{"formula": "Ni6PtCr", "sg": "P4/mmm", "xc": "PET-OMat-S (machine-learned potential)", "volume [Å3/atom]": 12}
{"formula": "Y2Hf3N4", "sg": "P-3m1", "xc": "BEEF-vdW", "remark": "doubtful: it includes the strain energy of another functional's geometry", "enthalpy of formation [eV per atom]": -1.6}
{"formula": "GaCr2N", "sg": "R-3m", "xc": "MACE-MPA-0 (machine-learned potential)", "bulk modulus K [GPa]": 131}
{"formula": "NaLiInGaS4", "sg": "C2", "xc": "DFT (PBEsol)", "energy per atom referenced to the I-4 atomic arrangement [meV/atom]": 41.25}
{"formula": "GeSiCSn", "sg": "Pmm2", "xc": "DFT (LDA)", "theoretical VBM–CBM gap [eV]": 0.0}
{"formula": "GaIn3Te4", "case": "nanosheet, uniaxial strain εxx = -0.75%, x ∥ shortest lattice vector", "xc": "DFT (r2SCAN)", "transverse in-plane strain ε_trans [%]": 0.188}
{"formula": "Hf3Si2", "sg": "P4/mbm", "xc": "DFT (PBEsol)", "mean nearest-neighbour (NN) spacing [Å]": 2.606, "a [Å]": 6.971, "lattice parameter c [Å]": 3.616, "mean first-shell distance at the Hf site [Å]": 2.750, "lab value": "a = 6.988, c = 3.675 Å (X-ray diffraction)"}
{"formula": "B2 GaRh", "xc": "DFT (LDA)", "bulk modulus K [GPa]": 229}
{"formula": "GaAl2Cr6B6", "sg": "C2/m", "case": "(100) plane strained biaxially by +3%, remaining dimensions unchanged", "xc": "OFR2", "DOS within ~0.4 eV of EF [states/eV per atom]": 0.662}
{"formula": "WPd4", "sg": "I4/m", "xc": "SevenNet-l3i5 (machine-learned potential)", "elastic tensor component C44 [GPa]": 72.30, "isotropic Poisson ratio (VRH)": 0.374, "polycrystalline longitudinal sound velocity [km s⁻¹]": 4.532, "speed of sound (shear waves, polycrystal) [km s⁻¹]": 2.030, "elastic Debye temperature θD [K]": 275.3}
{"formula": "SnCd4S5", "sg": "I4/mmm", "xc": "DFT (r2SCAN)", "a [Å]": 3.923, "lattice parameter c [Å]": 27.51, "ρ [g cm⁻³]": 5.717, "mean nearest-neighbour (NN) spacing [Å]": 2.712}
{"formula": "In5RhLu", "sg": "P4/mmm", "xc": "DFT (r2SCAN)", "DOS within ~0.2 eV of EF [states/eV per atom]": 0.295}
{"formula": "BeK4AsP", "sg": "R3m", "xc": "PET-OMAD-S (machine-learned potential)", "minimum optical phonon frequency ω_min at the Γ point (imaginary modes negative) [cm-1]": 42.01}
{"formula": "Pt2LaAs", "sg": "I-42d", "xc": "DFT (PBEsol)", "minimum optical phonon frequency ω_min at the Γ point (imaginary modes negative) [cm-1]": -27.73}
{"formula": "Pb2ScBiO6", "sg": "Fm-3m", "xc": "DFT (LDA)", "remark": "doubtful", "direction-averaged hole mass mh (harmonic mean) [m_e]": 1.471}
{"formula": "KCdFBrCl", "sg": "Pm", "case": "Pm order with 43% unlike pairs", "xc": "DFT (r2SCAN)", "a [Å]": 7.461, "length of lattice vector b [Å]": 4.048, "lattice parameter c [Å]": 9.766, "ρ [g cm⁻³]": 3.488, "mean nearest-neighbour (NN) spacing [Å]": 2.457}